Simulation summary

## rhombohedral Lu2GaAlO6 (space group R3, No. 146)
DFT (PBEsol) results
volume: 11.2 Å³/atom

## orthorhombic MgGe2ZnO4 (space group Cmmm, No. 65)
DFT (PBE) results
volume: 12.0 Å³/atom

## rock-salt GdSb
MACE-MPA-0 (machine-learned potential) results
volume: 30.8 Å³/atom
observed: volume 30.04 Å³/atom (diffraction)

## HgTe (space group F-43m)
DFT (PBE) results
volume: 36.9 Å³/atom
observed: volume 33.85 Å³/atom (diffraction)